{"formula": "SnVO4", "sg": "Cmmm", "xc": "Boltzmann equation in r2SCAN", "remark": "without scattering by spins", "anisotropy factor κ_lat(max)/κ_lat(min) at T = 300 K from the BTE with the r2SCAN meta-GGA": 1.88, "lowest directional κ_L at 300 K (r2SCAN, phonon BTE) [W/m·K]": 12.56, "isotropic average of the lattice thermal conductivity at 300 K at the r2SCAN level [W/m·K]": 18.36}
{"formula": "In₅Te₆ (indium telluride)", "sg": "C2/m", "case": "(201̄) facet", "xc": "r2SCAN+rVV10", "surface energy per unit area [J/m2]": 0.43}
{"formula": "Y₂O₂Se", "sg": "P3̄m1", "xc": "r2SCAN+rVV10", "ΔE_f [eV/atom]": -3.47}
{"formula": "Y₄BS₃", "sg": "Cmmm", "xc": "DFT (PBEsol)", "net spin moment [μB per atom]": 0.00}
{"formula": "BaCaTe4", "sg": "P4/nbm", "xc": "hybrid DFT (HSE06)", "electronic dielectric constant": 7.96, "min. optical phonon freq. (Γ point) [cm-1]": 35, "highest zone-centre vibrational frequency including the LO shift [cm-1]": 203}
{"formula": "chalcopyrite-type SnZnP₂", "case": "temperature: 300", "xc": "hybrid DFT (HSE06)", "c-axis lattice thermal conductivity at 300 K from the Boltzmann transport equation with HSE06 [W/m·K]": 38.90, "measured": "thermal conductivity 4.2 W/(m K) (polycrystal, 300 K, flash thermal diffusivity)"}
{"formula": "KAu3In4", "sg": "P4/mmm", "xc": "DFT (r2SCAN)", "net spin moment [μB per atom]": 0.00}
{"formula": "ordered GaAs₀.₂₅P₀.₇₅", "sg": "P4̄3m", "xc": "Boltzmann equation in r2SCAN", "off-diagonal fraction κ_OD/κ_L at 300 K (BTE, r2SCAN) [%]": 0.39, "anisotropy factor κ_lat(max)/κ_lat(min) at T = 300 K from the BTE with the r2SCAN meta-GGA": 1.00, "lowest directional κ_L at 300 K (r2SCAN, phonon BTE) [W/m·K]": 50.25, "r2SCAN average phonon linewidth-to-frequency ratio at 300 K [%]": 0.5, "isotropic average of the lattice thermal conductivity at 300 K at the r2SCAN level [W/m·K]": 50.25}
{"formula": "Y₂Ir₉B₆ (yttrium iridium boride)", "sg": "R3̄m", "xc": "DFT (r2SCAN)", "average volume per atom [Å^3/atom]": 13.8}
{"formula": "La2GeTe4", "sg": "C2/m", "case": "(100) surface", "xc": "r2SCAN+rVV10", "surface energy per unit area [J/m2]": 0.21}
{"formula": "Mg2CdSe3", "sg": "Cmc21", "xc": "HSEsol", "calculated energy band gap [eV]": 2.88}
{"formula": "Pd₁₃Ge₂ (palladium germanide)", "sg": "P1̄", "case": "pair: Ge Pd", "xc": "a learned potential", "minimum ΔE_swap for one atom pair (MLIP energies and geometries, no DFT relaxation) [eV]": 0.24, "lowest alternative site-ordering energy with the crystal as zero, by MLIP on cells optimised with the MLIP and not DFT (smallest cells, or any cell when clearly below zero) [meV/atom]": -4}